Simulation summary

compound & space group & system & experimental value & theory & result \\
\hline
La$_{4}$RbAs$_{2}$Te$_{3}$ & R$\bar{3}$m & - & - & r2SCAN & calculated density 5.60 g/cc; energy above the convex hull of competing phases 30 meV atom⁻¹; E$_{coh}$ per atom 4.72 eV per atom; total DOS at the Fermi energy 0.29 per eV per atom \\
NiCoNbTiSi$_{2}$ & Pmn2$_{1}$ & - & - & r2SCAN & ΔH$_{f}$ -0.77 eV per atom \\
Al$_{5}$Bi$_{3}$O$_{12}$ & Ia$\bar{3}$d & - & - & a learned potential, on slabs that it relaxed and DFT didn't & weighted surface energy ⟨γ⟩ from the Wulff construction (slabs optimised with an ML potential, not with DFT) 1.36 J/m²; relative area of the predominant {hkl} family on the equilibrium crystal shape (ECS), from MLIP-optimized slabs without DFT reoptimization 88 %; flatness of the Wulff polyhedron based on surface slabs relaxed only with a machine-learned force field 1; equilibrium morphology elongation (slabs optimised with an ML potential, not with DFT) 1; Wulff particle sphericity Ψ (surface slabs relaxed by a machine-learning force field, not DFT) 0.97 \\
Ba6Ca4V6O25 & P-3 & interstitial O & - & r2SCAN & binding energy for single-O insertion 0.92 eV; excess volume of the cell with one added O atom over the pristine cell 10.8 Å³; change in the cell's net magnetic moment due to a single oxygen interstitial 0.00 Bohr magnetons \\
ordered Hf$_{0.5}$Ti$_{0.5}$C & R$\bar{3}$m & - & - & r2SCAN & calculated density 9.16 g/cc; energy above the convex hull of competing phases 48 meV atom⁻¹; E$_{coh}$ per atom 7.57 eV per atom; total DOS at the Fermi energy 0.12 per eV per atom \\
Ti$_{2}$BO & I4$_{1}$/amd & - & - & r2SCAN & computed energy gap 0.00 eV \\
WNb$_{2}$C$_{3}$ & P$\bar{6}$2m & (10$\bar{1}$0) surface plane & - & r2SCAN & surface energy per unit area 2.68 J/m² \\
YCdAsSe & P3m1 & - & - & r²SCAN+rVV10 & mean atomic volume 26.4 Å³ per atom \\
Pb$_{2}$Zr$_{8}$C$_{7}$ & R$\bar{3}$m & - & - & PBEsol & calculated density 8.06 g/cc; energy above the convex hull of competing phases 41 meV atom⁻¹; total DOS at the Fermi energy 0.27 per eV per atom \\
Al$_{3}$FeLa$_{4}$O$_{12}$ & R$\bar{3}$c & - & - & r²SCAN+U & maximum magnetic moment on an individual atom 3.98 Bohr magnetons; saturation magnetic polarisation J$_{s}$ 0.00 T; min(E$_{non}$-FM) − E$_{FM}$ -1 meV per magnetic atom \\
pyrochlore Zr$_{2}$La$_{2}$O$_{7}$ & - & - & shear modulus 94.2 GPa (pyrochlore, ceramic, 298 K, fully dense value, ultrasonic pulse-echo), Young's modulus 204.6 GPa (polycrystal, 98.75% dense, ultrasonic reflection) & r²SCAN+rVV10 & modulus of rigidity (G) 90 GPa; elastic modulus 231 GPa \\
Al$_{12}$Ir$_{2}$Ni$_{9}$CoLa$_{12}$ & Pm & - & - & r²SCAN+rVV10 & modulus of rigidity (G) 34 GPa; elastic modulus 88 GPa \\
Mg$_{8}$Th$_{6}$Na$_{2}$RbP$_{8}$N$_{6}$H & I4/mmm & - & - & r2SCAN & modulus of rigidity (G) 34 GPa; elastic modulus 86 GPa \\
Ca2Cu2Zn & Immm & (100) surface & - & PBEsol & surface energy per unit area 0.70 J/m² \\
Pd$_{4}$Na & I4/m & - & - & r2SCAN & magnetic moment per atom 0.19 μB/atom \\
Ba$_{2}$Sr$_{3}$O$_{9}$ & P1 & - & - & HSE06 & computed energy gap 4.67 eV \\